crystal  space group  functional  electron-phonon mass enhancement parameter λ at the r2SCAN level  measured
BaCu2Ga  No. 166  linear response in r2SCAN  0.53  -
hexagonal PdTe  -  linear response in r2SCAN  0.92  electron–phonon coupling constant 0.7 (polycrystal, by McMillan's formula, McMillan formula from Tc and a Debye temperature of 200 K)
LaIr2Ge2  P4/nmm  linear response in r2SCAN  0.60  -
TiVC2  No. 166  linear response in r2SCAN  0.57  -
Ba3Ga2Al3  No. 194  linear response in r2SCAN  0.61  -
Pt  No. 225  linear response in r2SCAN  0.61  electron–phonon coupling constant 0.6 (empirical, from tunnelling, Tc and specific heat)
ZrNb2C3  No. 164  linear response in r2SCAN  0.72  -
LiOsGe4  I4/mcm  linear response in r2SCAN  0.71  -
NiPd2Te2  No. 72  linear response in r2SCAN  0.39  -
CuIn2Se4  No. 82  linear response in r2SCAN  0.36  -
SrAu2Sb2  P21/m  linear response in r2SCAN  0.66  -
HfZrMo4  F-43m  linear response in r2SCAN  0.28  -
NbGe2  No. 180  linear response in r2SCAN  0.70  electron–phonon coupling constant 0.51 (single crystal, by McMillan's formula, inverted McMillan equation)
Ca2NiPd2  No. 71  linear response in r2SCAN  0.11  -
Ti6C5  No. 12  linear response in r2SCAN  0.23  -
1H-CaAlSi  No. 187  linear response in r2SCAN  0.85  -
Hf2GaSb3  No. 115  linear response in r2SCAN  0.43  -
Pr3Pt4  R-3  linear response in r2SCAN  0.39  -